Simulation summary

Within r²SCAN, Ba$_2$NbO$_4$ in I4/mmm, no. 139 is found to have an E$_{form}$ of -3.07 eV/atom.
Ir$_3$Nb$_2$ in I4/mmm, no. 139 was studied in PBEsol+DMFT, where its largest persistent d-electron local moment in the paramagnet equals 0.073 μ_B, its max. d-shell μ$_{inst}$ equals 1.685 μ_B and its ratio of the quasiparticle effective mass to the band mass equals 1.043.
Within GGA-PBEsol, BCCu$_2$In$_2$Rh$_4$ in I4/mmm, no. 139 is found to have a D(E) averaged from about 0.2 eV below to about 0.2 eV above E$_F$ of 0.326 states/eV per atom.
Within PBEsol+D3(BJ), Cd$_3$PbS$_4$ in Cc, no. 9 is found to have an electron band mass of 0.38 m_0.
Within RPA@r²SCAN, double perovskite CrO$_6$Sr$_2$Ta (magnetic ordering: ferromagnetic) is found to have an E$_{form}$ of -3.12 eV/atom.
Ag$_2$BeGeS$_4$ in I$\bar{4}$, no. 82 was studied in HSE, where its cell volume per atom equals 19.8 Å³ per atom.
Within HSE, Al$_5$GaInN$_7$ in R3m, no. 160 is found to have a cell volume per atom of 11.2 Å³ per atom.
Sn3Br4I2 in P-3m1 (+2% biaxial strain in the (0001) plane) was studied in HSE, where its calculated energy gap equals 2.63 eV.
O$_5$SeSn in C2/c, no. 15 was studied in r²SCAN (remark: doubtful), where its directionally averaged hole effective mass (harmonic mean) equals 3.072 m_0.
Ni5TlAs in P4/mmm was studied in v2-sregTM, where its D(E) averaged from about 0.2 eV below to about 0.2 eV above E$_F$ equals 0.249 states/eV per atom.
Within r²SCAN, OsPdSc$_2$ in P4/mmm, no. 123 is found to have a B$_0$ of 144 GPa.
Al$_3$Mg in I4/mmm, no. 139 (lattice fixed to that of VAl$_3$) was studied in PET-OMat-S (machine-learned potential), where its B$_0$ equals 131 GPa.
Within AM05, RbBe4As3 in P4/mmm (on the lattice of CsBe4As3) is found to have a directionally averaged hole effective mass (harmonic mean) of 0.250 m_0.
In3Al2B3P8 in P222 was studied in GGA-PBEsol, where its cell volume per atom equals 18.3 Å³ per atom.
Within LDA, MoS$_2$Te$_2$Ti in P3m1, no. 156 is found to have a calculated energy gap of 0.00 eV.
GaPdPt$_2$Sc$_4$ in R$\bar{3}$m, no. 166 was studied in r²SCAN-L, where its D(E) averaged from about 0.2 eV below to about 0.2 eV above E$_F$ equals 0.566 states/eV per atom.
Within r²SCAN+rVV10, GeSbTe$_3$ in R3m, no. 160 ((0001)-plane biaxial strain: +3%) is found to have a calculated energy gap of 0.00 eV.
Within r²SCAN, Ge$_2$Ni$_3$SiZr$_3$ in P$\bar{6}$2m, no. 189 is found to have a ρ$_{calc}$ of 7.508 g/cm3, a nearest-neighbor distance averaged over all atoms of 2.541 Å, a unit-cell edge length a of 6.461 Å, a c-axis length of 3.813 Å and a ⟨d$_{NN}$⟩ (Ni site, 12-fold coordination) of 2.765 Å.
Within HSE, In$_2$S$_3$ in Cc, no. 9 is found to have a cell volume per atom of 26.8 Å³ per atom. As measured, In2S3 (R-3c) has a volume of 21.83 Å³/atom (diffraction).
GeMnRhZr in F$\bar{4}$3m, no. 216 was studied in BEEF-vdW, where its arithmetic mean of the Voigt and Reuss shear moduli equals 75.26 GPa, its polycrystalline Young's modulus (Hill) equals 197.9 GPa, its stiffness matrix element C11 equals 289.9 GPa, its stiffness matrix element C12 equals 121.6 GPa, its stiffness matrix element C44 equals 69.87 GPa and its polycrystalline Poisson's ratio ν (Hill average) equals 0.314.
CdNi$_2$Sc$_3$ in P4/mmm, no. 123 was studied in r²SCAN, where its cell volume per atom equals 17.6 Å³ per atom.
Pt8SeS7 in P1 (-0.8% uniaxial strain along [010]) was studied in r²SCAN, where its cell volume per atom equals 17.5 Å³ per atom.
Within PET-OMat-S (machine-learned potential), Ir4P4Se3S in R3 is found to have a lowest Γ-point phonon frequency excluding acoustic modes (imaginary reported as negative) of 120.2 cm⁻¹.
HfFeNiSi2 in Cccm was studied in SevenNet-l3i5 (machine-learned potential), where its B$_0$ equals 192 GPa.
Ti2Fe3Al in P4/mmm was studied in PET-OMat-S (machine-learned potential), where its stiffness matrix element C44 equals 79.47 GPa, its polycrystalline Poisson's ratio ν (Hill average) equals 0.265, its polycrystalline longitudinal sound velocity equals 6.801 km/s, its polycrystalline shear wave velocity equals 3.844 km/s and its Debye temperature (elastic) equals 548.1 K.
NiAs-type PtSn in P6$_3$/mmc, no. 194 (shear strain of +2.4% between the [11$\bar{2}$0] and [1$\bar{1}$00] directions) was studied in HSE, where its calculated energy gap equals 0.00 eV. Experiment gives unstrained PtSn (B8_1, P63/mmc) a band gap of 0 eV (a metal, no gap).
Within optB86b-vdW, IrLi$_2$Mg in P4/mmm, no. 123 is found to have a lowest Γ-point phonon frequency excluding acoustic modes (imaginary reported as negative) of 163.6 cm⁻¹.
Sc$_4$Se$_3$Sn in Cmmm, no. 65 (lattice fixed to that of Sc$_4$GeSe$_3$) was studied in r²SCAN, where its D(E) averaged from about 0.2 eV below to about 0.2 eV above E$_F$ equals 0.420 states/eV per atom, its arithmetic mean of the Voigt and Reuss shear moduli equals 53.83 GPa, its polycrystalline Young's modulus (Hill) equals 136.2 GPa, its polycrystalline Poisson's ratio ν (Hill average) equals 0.265, its polycrystalline longitudinal sound velocity equals 5.588 km/s and its polycrystalline shear wave velocity equals 3.161 km/s.
Within HSE06+D3(BJ), F$_4$V in P2$_1$/c, no. 14 (magnetic ordering: ferromagnetic) is found to have a net magnetization of 0.20 Bohr magnetons per atom.
Within MACE-MPA-0 (machine-learned potential), Au$_6$SnTi in C2/m, no. 12 ((001)-plane biaxial strain: +1.5%) (remark: doubtful: it relaxed to a cell whose proportions differ from the given one's by over 8%) is found to have a cell volume per atom of 18.7 Å³ per atom.
Ag$_2$Ga$_2$MgY$_2$ in P1, no. 1 (Cm-type ordering) was studied in r²SCAN+D3(BJ)-ATM (remark: doubtful: it includes the strain energy of another functional's geometry), where its energy relative to the ordered C2/m structure equals 36.12 meV per atom.
HNa in P6$_3$/mmc, no. 194 was studied in optB88-vdW, where its cell volume per atom equals 16.6 Å³ per atom. As measured, HNa (Fm-3m) has a volume of 14.53 Å³/atom (diffraction).